First-principles data

According to rVV10, Pb3TeSe8 (R-3m) has a DOS within ~0.4 eV of EF of 0.724 states/eV per atom.
At the GGA-PBEsol level, WMoRh2 (#139) shows an electrical resistivity at 300 K of 7 μΩ-cm.
At the HSE level, ScIrCo4 (#216) (remark: doubtful: the run may have ended in a false, metastable or unconverged electronic or spin state; without LO-TO splitting) shows a highest Γ-point phonon frequency of 358 1/cm.
According to HSE, CaNi2PdZn2 (P-3m1) has a DOS within ~0.2 eV of EF of 0.309 states/eV per atom, a G_VRH of 33.64 GPa, an E_VRH of 88.38 GPa, a C11 of 171.8 GPa, a C12 of 77.30 GPa and a C13 of 45.38 GPa.
At the r²SCAN level, ScHfAu2 (Fm-3m) shows a calculated band gap of 0.0 eV.
When CdTe (P63mc) is measured, the band gap is 1.47 eV (film, UV-Vis absorption). At the DD-RSH-CAM level, wurtzite cadmium(II) telluride shows a calculated band gap of 1.8 eV.
According to PET-OMat-S (machine-learned potential), Ba2Ca2InGa3Al4 (I4mm) has a heat of formation of -0.4 eV atom⁻¹.
At the MACE-MPA-0 (machine-learned potential) level, VFe2 (#139) shows a bulk modulus of 170 GPa.
At the GGA-PBEsol level, Fe2Co2Al (#166) shows a DOS within ~0.2 eV of EF of 0.561 states/eV per atom, an electron spin polarization in an energy window around EF of -21.13 %, a G_VRH of 101.7 GPa, an E_VRH of 260.6 GPa, a C11 of 386.3 GPa and a C12 of 128.3 GPa.
At the PET-MAD-S 1.6 (machine-learned potential) level, PtPd2Al (#69) shows a heat of formation of -0.7 eV atom⁻¹.
According to r²SCAN, In5N2PSb2 (#8) has a heat of formation of 0.0 eV atom⁻¹.
According to r²SCAN, ZnPt2In (Pmm2) (+1% biaxial strain in the (010) plane, other dimensions held) has a DOS within ~0.2 eV of EF of 0.259 states/eV per atom, a mean Fermi velocity ⟨vF⟩ of 10.99 10⁵ m/s, a strain energy per atom of 3.630 meV per atom and a direction-averaged in-plane stress σip (positive for tension) of 3.487 GPa.